With GGA-PBE, we obtain for TiCrC (space group P3m1) a density ρ of 5.483 g/cm³, a mean distance to the closest neighbouring atom of 2.024 Å, an a of 2.920 Å, a unit-cell parameter c of 4.589 Å and a ⟨dNN⟩ (Cr site, 3-fold coordination) of 1.982 Å.
With r2SCAN meta-GGA, we obtain for TaCsS3 (space group No. 186) a density ρ of 4.734 g/cm³, a mean distance to the closest neighbouring atom of 2.593 Å, an a of 7.416 Å, a unit-cell parameter c of 6.040 Å and a ⟨dNN⟩ (S site, 2-fold coordination) of 2.491 Å.
Calculations on Ta3Hf2C5 (space group No. 12) with r2SCAN meta-GGA yield a density ρ of 13.75 g/cm³, a mean distance to the closest neighbouring atom of 2.246 Å, an a of 10.12 Å, a unit-cell parameter b of 4.529 Å, a unit-cell parameter c of 7.150 Å and a β angle of the conventional unit cell of 135.0 deg.
Calculations on Zr2PbBaO6 (space group No. 25) with GGA-PBEsol yield a density ρ of 7.114 g/cm³, a mean distance to the closest neighbouring atom of 2.179 Å, an a of 4.163 Å, a unit-cell parameter b of 8.319 Å, a unit-cell parameter c of 4.199 Å and a ⟨dNN⟩ (Pb site, 12-fold coordination) of 2.985 Å.
Calculations on NbSiC2 (space group No. 115) with GGA-PBE yield a density ρ of 4.825 g/cm³, a mean distance to the closest neighbouring atom of 1.975 Å, an a of 3.218 Å, a unit-cell parameter c of 4.818 Å and a ⟨dNN⟩ (Nb site, 4-fold coordination) of 2.089 Å.
With GGA-PBEsol, we obtain for LaTaO4 (space group Cmc21) a density ρ of 7.872 g/cm³, a mean distance to the closest neighbouring atom of 2.020 Å, an a of 3.945 Å, a unit-cell parameter b of 14.65 Å, a unit-cell parameter c of 5.603 Å and a ⟨dNN⟩ (La site, 7-fold coordination) of 2.515 Å. Measurements on it find a = 3.948, b = 14.688, c = 5.679 Å (diffraction, on the paper's own axes).
With GGA-PBEsol, we obtain for AlGaNP (space group No. 156) a density ρ of 3.811 g/cm³, a mean distance to the closest neighbouring atom of 2.035 Å, an a of 3.500 Å, a unit-cell parameter c of 5.818 Å and a ⟨dNN⟩ (P site, 4-fold coordination) of 2.285 Å.
With GGA-PBEsol, we obtain for CuBa2Te3 (space group No. 174) (at 8 GPa) a density ρ of 5.910 g/cm³, a mean distance to the closest neighbouring atom of 2.671 Å, a shortest Cu–neighbor distance in the first coordination shell of 2.415 Å, a maximum distance from Cu to its first-shell neighbors of 2.415 Å and a relative volume variation of -27.98 %.
Calculations on PbSnSSe (space group R3m) with GGA-PBEsol yield a density ρ of 6.995 g/cm³, a mean distance to the closest neighbouring atom of 2.915 Å, an a of 8.367 Å and a unit-cell parameter c of 20.53 Å.
Calculations on Ta5W (space group No. 10) with GGA-PBEsol yield a density ρ of 17.44 g/cm³, a mean distance to the closest neighbouring atom of 2.798 Å, an a of 2.825 Å, a unit-cell parameter b of 4.597 Å, a unit-cell parameter c of 7.982 Å and a β angle of the conventional unit cell of 90.11 deg.
Calculations on B2 ZrRu (space group Pm-3m) (-2.4% biaxial strain in the (001) plane) with GGA-PBEsol yield a density ρ of 9.754 g/cm³, a mean distance to the closest neighbouring atom of 2.771 Å, a shortest Ru–neighbor distance in the first coordination shell of 2.771 Å, a maximum distance from Ru to its first-shell neighbors of 2.771 Å and an out-of-plane strain normal to (001) of 1.815 %.
Calculations on AlGa2As3 (space group No. 119) with GGA-PBE yield a density ρ of 4.572 g/cm³, a mean distance to the closest neighbouring atom of 2.485 Å, an a of 4.063 Å, a unit-cell parameter c of 17.22 Å and a ⟨dNN⟩ (Ga site, 4-fold coordination) of 2.490 Å.
Calculations on ordered Ba0.5Ca0.5ZrO3 (space group No. 63) with r2SCAN meta-GGA yield a density ρ of 5.396 g/cm³, a mean distance to the closest neighbouring atom of 2.196 Å, an a of 8.232 Å, a unit-cell parameter b of 8.235 Å, a unit-cell parameter c of 8.277 Å and a ⟨dNN⟩ (Ca site, 4-fold coordination) of 2.446 Å.
With PBE+D3(BJ), we obtain for NaH2N (space group No. 138) a density ρ of 1.759 g/cm³, a mean distance to the closest neighbouring atom of 1.388 Å, an a of 4.311 Å, a unit-cell parameter c of 7.928 Å and a ⟨dNN⟩ (Na site, 8-fold coordination) of 2.467 Å. Experiment gives NaH2N (Fddd) a density of 1.39 g/cm³ (298 K).
Calculations on ordered GaSb1.5P1.5As (space group No. 44) with GGA-PBE yield a density ρ of 4.763 g/cm³, a mean distance to the closest neighbouring atom of 2.490 Å, an a of 3.874 Å, a unit-cell parameter b of 25.95 Å, a unit-cell parameter c of 5.184 Å and a ⟨dNN⟩ (Sb site, 4-fold coordination) of 2.829 Å.
Calculations on ordered Zr0.25Ti0.75N (space group No. 221) (+2% uniaxial strain along [001]) with GGA-PBEsol yield a density ρ of 5.935 g/cm³, a mean distance to the closest neighbouring atom of 2.150 Å, a shortest Ti–neighbor distance in the first coordination shell of 2.150 Å, a maximum distance from Ti to its first-shell neighbors of 2.201 Å and a mean transverse normal strain of -0.391 %.
With GGA-PBEsol, we obtain for Y3SiF5 (space group No. 189) a density ρ of 4.197 g/cm³, a mean distance to the closest neighbouring atom of 2.288 Å, an a of 6.849 Å, a unit-cell parameter c of 3.796 Å and a ⟨dNN⟩ (Si site, 6-fold coordination) of 2.932 Å.
Calculations on InGa3Sb4 (space group P-4m2) with GGA-PBEsol yield a density ρ of 5.596 g/cm³, a mean distance to the closest neighbouring atom of 2.677 Å, an a of 4.398 Å, a unit-cell parameter c of 12.44 Å and a ⟨dNN⟩ (Sb site, 4-fold coordination) of 2.695 Å.
With GGA-PBE, we obtain for AlSc2Sb3 (space group No. 187) a density ρ of 5.266 g/cm³, a mean distance to the closest neighbouring atom of 2.925 Å, an a of 4.184 Å, a unit-cell parameter c of 10.03 Å and a ⟨dNN⟩ (Sb site, 6-fold coordination) of 2.938 Å.
With rVV10, we obtain for MoZrSe4 (space group No. 10) a density ρ of 6.007 g/cm³, a mean distance to the closest neighbouring atom of 2.633 Å, an a of 6.217 Å, a unit-cell parameter b of 3.592 Å, a unit-cell parameter c of 6.227 Å and a β angle of the conventional unit cell of 90.02 deg.
With GGA-PBE, we obtain for MnAuSb (space group No. 119) a density ρ of 9.309 g/cm³, a mean distance to the closest neighbouring atom of 2.787 Å, an a of 4.583 Å, a unit-cell parameter c of 6.347 Å and a ⟨dNN⟩ (Au site, 8-fold coordination) of 2.787 Å.
Calculations on HfSnVSe6 (space group No. 156) with rev-vdW-DF2 yield a density ρ of 6.394 g/cm³, a mean distance to the closest neighbouring atom of 2.642 Å, an a of 3.695 Å, a unit-cell parameter c of 18.06 Å and a ⟨dNN⟩ (Hf site, 6-fold coordination) of 2.666 Å.
With GGA-PBE, we obtain for NbHfPb2O6 (space group No. 25) a density ρ of 9.192 g/cm³, a mean distance to the closest neighbouring atom of 2.145 Å, an a of 4.130 Å, a unit-cell parameter b of 8.279 Å, a unit-cell parameter c of 4.130 Å and a ⟨dNN⟩ (Nb site, 5-fold coordination) of 2.045 Å.
Calculations on spinel zinc thiochromite (-1.6% biaxial strain in the (001) plane) with GGA-PBE yield a density ρ of 3.981 g/cm³, a mean distance to the closest neighbouring atom of 2.353 Å, a shortest Cr–neighbor distance in the first coordination shell of 2.390 Å, a maximum distance from Cr to its first-shell neighbors of 2.411 Å and an out-of-plane strain normal to (001) of 1.592 %. In the lab, unstrained ZnCr2S4 (kalininite, Fd-3m) shows a density of 4.04 g/cm³.
With GGA-PBEsol, we obtain for PbZnSSe (space group No. 160) a density ρ of 7.262 g/cm³, a mean distance to the closest neighbouring atom of 2.662 Å, an a of 3.888 Å, a unit-cell parameter c of 20.10 Å and a ⟨dNN⟩ (Zn site, 6-fold coordination) of 2.644 Å.
Calculations on cubic aluminum phosphide (-4.5% uniaxial strain along [110]) with GGA-PBEsol yield a density ρ of 2.409 g/cm³, a mean distance to the closest neighbouring atom of 2.340 Å, a shortest Al–neighbor distance in the first coordination shell of 2.340 Å, a maximum distance from Al to its first-shell neighbors of 2.364 Å and a mean transverse normal strain of 1.140 %. In experiments on unstrained AlP (cubic, F-43m), the density is 2.4 g/cm³ (300 K).
Calculations on AlAgCs2Cl6 (space group No. 225) with GGA-PBEsol yield a density ρ of 3.957 g/cm³, a mean distance to the closest neighbouring atom of 2.627 Å, an a of 10.10 Å and a ⟨dNN⟩ (Al site, 6-fold coordination) of 2.346 Å.
With GGA-PBE, we obtain for willemite-II silicon nitride (at 1.5 GPa) a density ρ of 3.426 g/cm³, a mean distance to the closest neighbouring atom of 1.753 Å and a minimum pair distance r_min around Si sites of 1.753 Å. In experiments on Si3N4 (phase not stated) at ambient pressure, the density is 3190 kg/m³ (298 K).
With rev-vdW-DF2, we obtain for WTeO6 (space group No. 51) a density ρ of 6.864 g/cm³, a mean distance to the closest neighbouring atom of 1.861 Å, an a of 3.840 Å, a unit-cell parameter b of 3.792 Å, a unit-cell parameter c of 13.54 Å and a ⟨dNN⟩ (Te site, 5-fold coordination) of 1.951 Å.
Calculations on ordered Hf0.25Ti0.75O2 (space group No. 111) with r2SCAN meta-GGA yield a density ρ of 6.162 g/cm³, a mean distance to the closest neighbouring atom of 1.901 Å, an a of 4.845 Å, a unit-cell parameter c of 5.166 Å and a ⟨dNN⟩ (Ti site, 4-fold coordination) of 1.896 Å.
Calculations on HgTe (space group F-43m) with GGA-PBEsol yield a density ρ of 7.874 g/cm³, a mean distance to the closest neighbouring atom of 2.822 Å, an a of 6.517 Å and a ⟨dNN⟩ (Hg site, 4-fold coordination) of 2.822 Å. In experiments on it, the density is 8.079 g/cm³ (single crystal, 290 K) and a = 6.461 Å (zinc-blende).
With GGA-PBEsol, we obtain for Se (selenium) (space group No. 152) a density ρ of 5.461 g/cm³, a mean distance to the closest neighbouring atom of 2.439 Å, an a of 4.029 Å, a unit-cell parameter c of 5.123 Å and a ⟨dNN⟩ (Se site, 2-fold coordination) of 2.439 Å. Experimentally, it has a density of 4.79 g/cm³ (hexagonal (metallic)) and a = 4.366, c = 4.954 Å (hexagonal A8).